Task: estimate the HSE06+D3 result for cubic Ba₂YbTaO₆ in Fm-3m.
Answer: theoretical least direct gap 5.09 eV

Task: estimate the LC-ωPBE result for orthorhombic KNb₃O₈ in Cmcm (structure from r2SCAN relaxation).
Answer: theoretical least direct gap 9.73 eV

Task: estimate the B3LYP result for orthorhombic CoNb₂O₆ in Pbcn.
Answer: theoretical least direct gap 4.04 eV

Task: estimate the r2SCANh result for monoclinic Ba₆BiB₃S₁₂ in P2₁/c (after r2SCAN+rVV10 structural relaxation).
Answer: theoretical least direct gap 3.48 eV

Task: estimate the HSE06 result for CaTi2O4-type MgCr₂O₄.
Answer: theoretical least direct gap 4.22 eV
As measured, MgCr2O4 (Fd-3m) has a band gap of 3.47 eV (nanostructure, UV-vis absorbance).

Task: estimate the PBE0 result for hexagonal Fe₂(SeO₃)₃ in P6₃/m.
Answer: theoretical least direct gap 4.46 eV

Q: What does DD-RSH-CAM with spin-orbit coupling give for rock-salt RbF (structure from r2SCAN relaxation)?
A: The theoretical least direct gap is 11.95 eV.
Experimentally, it has an optical gap of 9.5 eV (lowest absorption peak).

Task: estimate the PBE result for monoclinic OsO₄ in C2/c.
Answer: theoretical least direct gap 3.61 eV

Q: What does BEEF-vdW give for trigonal Rb₃Sb₂Br₉ in P-3m1?
A: The theoretical least direct gap is 2.08 eV.
In experiments on Rb3Sb2Br9 (P-3m1), the optical gap is 2.48 eV (at an unstated temperature).

Task: estimate the HSE06+D3 result for cubic Mg₃Al₂Si₃O₁₂ in Ia-3d.
Answer: theoretical least direct gap 7.35 eV
In experiments on it, the band gap is 8.7 eV (pyrope, 300 K, normal-incidence specular reflectance).

Q: What does r2SCANh give for orthorhombic Al₂SiO₄(OH)₂ in Pnma?
A: The theoretical least direct gap is 7.40 eV.

Task: estimate the evGW0 result for orthorhombic SbSBr in Pnma (after r2SCAN+rVV10 structural relaxation).
Answer: theoretical least direct gap 2.93 eV
As measured, it has a band gap of 2.2 eV (single crystal, photoconductivity spectrum).

Q: What does r2SCANh give for Ba4Ga4SnSe12 in P-421c?
A: The theoretical least direct gap is 2.53 eV.
In the lab, it shows a band gap of 2.16 eV (tetragonal).

Task: estimate the PBE0 result for tetragonal LaCuOTe in P4/nmm.
Answer: theoretical least direct gap 2.95 eV
Experiment gives it a band gap of 2.31 eV (298 K, bulk sample).

Task: estimate the optB86b-vdW result for hexagonal La₃CuGeSe₇ in P6₃.
Answer: theoretical least direct gap 1.16 eV
Experimentally, it has a band gap of 2.0 eV (hexagonal, approximate value).

Q: What does HSEsol give for pyrite-type ZnS₂?
A: The theoretical least direct gap is 2.72 eV.